DFT results

According to MEAM (force field), copper (Cu) (under an applied pressure of 10 GPa) has a mean atomic volume of 11.1 Å^3/atom. In experiments on Cu (Fm-3m) at ambient pressure, the volume is 11.50 Å³/atom (diffraction).